DFT results

formula	symmetry	case	method	remark	result	measured
tetragonal KLiTe	P4/nmm, #129	iodine atom occupying a tellurium lattice site, -1% biaxial strain in the (001) plane, 1/8 doping	DFT-PBE	-	lattice constant a 4.795 Å; lattice constant c 8.193 Å; mean distance from the doped site to its 4 nearest neighbours 3.032 Å; change in volume per atom 4.587 %	-
Ga3Te2Se	Cm	sheet, 1 layer	HSE06@PBE	-	calculated band gap 2.2 eV	Ga3Te2Se (alloy, C2/m): band gap 1.78 eV (nanostructure, room-temperature photoluminescence)
trigonal InGa5N6	P3m1, #156	carbon atom occupying a nitrogen lattice site (site 1 of 6), substituted fraction x = 1/18	WC	doubtful: it includes the strain energy of another functional's geometry	substitution energy 3.7 eV	-
monoclinic SnGe2O6	C2, #5	-	rigid-ion Morse (force field)	-	elastic Debye temperature 237.0 K	-
Zr3GeO8	I-42m	Lu substituting for Zr (4-fold site), 1 in 6	WC	doubtful: it includes the strain energy of another functional's geometry	substitution energy 2.4 eV	-
monoclinic Si2CGe(0 1 0) surface	Cm, #8	film thickness 8.6 Å	DFT-PBEsol	-	surface energy 0.8 J/m2	-
LuAlGa2O6	Cm	-	DFT-PBE	-	energy of formation -2.5 eV/atom	-
rhombohedral TaGe2Sb(11-20) surface	R3m, #160	film thickness 7.3 Å	DFT-PBEsol	-	mean distance to the nearest neighbour 2.637 Å; distance between the film's outermost nuclei 6.747 Å; shortest distance between two atoms 2.532 Å	-